First-principles data

| compound | symmetry | case | theory | remark | calculated band gap [eV] | observed |
|---|---|---|---|---|---|---|
| Pb4SnS3Se2 | Imm2 | - | HSE12s+SOC | doubtful: the gap is so narrow that the bands may be crossed or inverted | 0.03 | - |
| fluorite-type NiSi2 | - | sheared by +6.75% between the [110] and [001] axes | HSE06 hybrid DFT | - | 0.00 | - |
| Ag2SiSe3 | P21/c | -3.6% uniaxial deformation along [010], cell otherwise fixed | PBEsol+D3(BJ) | - | 0.65 | - |
| Y2ScGaN4 | Pmmm | on the lattice of Y2ScInN4 | vdW-DF3-opt2 | - | 0.23 | - |
| CdSnO3 | C2/m | - | r2SCAN+rVV10 | - | 1.34 | CdSnO3 (Pnma): band gap = 3.0 eV (powder) |
| SiH3Br | Cmc21 | 2 GPa | evGW@r2SCAN | - | 7.98 | - |
| wurtzite ZnTe | P63mc | - | HSE06 hybrid DFT | - | 2.27 | ZnTe (P63mc): band gap = 2.3 eV (nanostructure, micro-photoluminescence of single nanowires at room temperature) |
| TiZr2Pt | Ama2 | lattice parameters set to TiNb2Pt values | HSE06 hybrid DFT | - | 0.00 | - |
| ZnV2O6 | Amm2 | +1% biaxial strain in the (001) plane | DD-r2SCANH | - | 4.58 | unstrained ZnV2O6 (C2/m): band gap = 2.09 eV (powder, diffuse reflectance) |
| SrMgAl4 | P6/mmm | +2% uniaxial strain along [11-20] | HSE06 hybrid DFT | - | 0.00 | - |
| SnGe6S3Te4 | Cm | - | HSE06 hybrid DFT | - | 0.44 | - |
| BaSr3Mg2As4 | Cm | +0.75% uniaxial strain parallel to [001] | GLLB-SC | - | 2.38 | - |
| Sr6AlFeO2 | Fm-3m | -1% uniaxial strain parallel to [111] | optB88-vdW+U | - | 0.00 | - |
| ScIn3O6 | R3 | on the lattice of YIn3O6 | r2SCAN meta-GGA | - | 2.42 | - |
| Pb7Se6Te | R3m | - | B1WC | - | 1.39 | - |
| CaAuNiGe2 | I-4m2 | - | HSE06 hybrid DFT | - | 0.00 | - |
| SrClI | P4/nmm | lattice parameters set to SrBrI values | SCAN+rVV10 | - | 4.51 | - |
| wurtzite ZnSe | P63mc | +2% biaxial strain parallel to (11-20) | HSE06 hybrid DFT | - | 2.21 | unstrained ZnSe (wurtzite, P63mc): band gap = 2.8 eV |
| rhombohedral LaAlO3 | - | +1% uniaxial strain parallel to [11-20] | HSE06 hybrid DFT | - | 5.03 | unstrained LaAlO3 (perovskite, R-3c): band gap = 5.6 eV |
| InS | Pnnm | +0.5% biaxial strain parallel to (001) | PBEsol+D3 | - | 1.33 | unstrained InS (Pnnm): band gap = 1.9 eV (single crystal, 300 K, optical measurements) |
| Mg2HgZn2Te5 | R3m | 2 GPa | MN12-SX | - | 1.55 | - |
| Ag5In | P4/mmm | - | DFT-LDA | - | 0.00 | - |
| In2Al3P3As2 | R3m | lattice parameters set to In2Ga3P3As2 values | HISS | - | 1.77 | - |
| Sr2HfS4 | Pbam | +1% uniaxial strain parallel to [010] | GW (G0W0@HSE06) | - | 2.98 | - |
| InGa4As5 | I-4m2 | - | HSE06 hybrid DFT | - | 1.03 | Ga0.8In0.2As (alloy, F-43m): band gap = 1.13 eV (film, 300 K, direct; epitaxial single crystal on (100) GaAs, n = 1e17-1e18 cm-3, electroreflectance) |
| LiNbO3-type LiTaO3 | - | -1.5% uniaxial strain parallel to [0001] | HSE06 hybrid DFT | - | 4.92 | unstrained LiTaO3 (R3c): band gap = 4.71 eV (UV absorption edge) |
| LiBaOH | P4/nmm | - | DD-RSH-CAM | - | 4.26 | - |
| Mg6NiPtPd4 | I4/mmm | +1.6% uniaxial strain along [001], other dimensions held | AM05 | - | 0.00 | - |
| HfNiGe | P63mc | - | DFT (PBEsol) | - | 0.00 | - |
| KNaNb2O6 | R3m | - | HSE06 hybrid DFT | - | 3.71 | - |
| RhCuTe4 | P2/m | 4 GPa | DFT (PBEsol) | - | 0.00 | - |
| Ga4C3 | R-3m | - | EV93 | - | 0.52 | - |